Within M06-SX, PtHf3S8 (space group P-3m1) (at the lattice parameters of Hf3PtSe8) is found to have a calculated lowest direct bandgap of 2.300 eV.
Within B3LYP, C14H12Cl6Si2 (space group P-1) (+1.5% biaxial strain in the (001) plane, other dimensions held) is found to have a calculated lowest direct bandgap of 5.645 eV.
AgHg2GaSe2S2 (space group P1) (on the lattice of AgHg2InSe2S2) was studied in B1WC, where its calculated lowest direct bandgap equals 0.711 eV.
HfSr2Se4 (space group I4/mmm) was studied in SCAN+rVV10, where its calculated lowest direct bandgap equals 0.856 eV.
Be2KF5 (space group C2) was studied in HSE06, where its calculated lowest direct bandgap equals 9.487 eV.
KFr3Br4 (space group Cmmm) (-1.5% axial strain in the [010] direction) was studied in HSE06, where its calculated lowest direct bandgap equals 4.947 eV, its energy relative to the unstrained structure equals 0.961 meV/atom and its uniaxial stress (+ tensile, − compressive) equals -0.407 GPa.
B6NP5 (space group Pmm2) (+3% biaxial strain in (001), no Poisson relaxation) was studied in PBEsol, where its calculated lowest direct bandgap equals 0.742 eV.
As measured, unstrained Ag3PS4 (Pmn21) has an optical gap of 2.43 eV (at room temperature, by diffuse reflectance). Within PBEsol, Ag3PS4 (space group Pmn2_1) (sheared by +4.5% between the [001] and [010] axes) is found to have a calculated lowest direct bandgap of 1.030 eV.
Ag2SrBaTe2F2 (space group P4mm) was studied in LDA, where its calculated lowest direct bandgap equals 1.175 eV.
rhombohedral AgBiSe2 (space group R-3m) (at 6 GPa) was studied in M11, where its calculated lowest direct bandgap equals 5.372 eV and its median energy of optical transitions equals 7.029 eV.
Within evGW0@r2SCAN, BiN2F5 (space group Immm) (+3% biaxial strain in the (100) plane) is found to have a calculated lowest direct bandgap of 7.470 eV.
Within WC, WMoPb2O8 (space group I-4) is found to have a calculated lowest direct bandgap of 3.064 eV.
GaAlTeSSe (space group Pc) (sheared by +3.38% between the [100] and [010] axes) was studied in TASK, where its calculated lowest direct bandgap equals 2.793 eV.
HBr (space group P63/mmc) was studied in LDA, where its calculated lowest direct bandgap equals 1.564 eV.
BiAgBaTe3 (space group P2_1/m) was studied in ωB97X, where its calculated lowest direct bandgap equals 5.605 eV.
Within HSE06, ZnSc2SnO6 (space group R3) (on the lattice of ZnIn2SnO6) is found to have a calculated lowest direct bandgap of 4.663 eV and a median energy of optical transitions of 9.968 eV.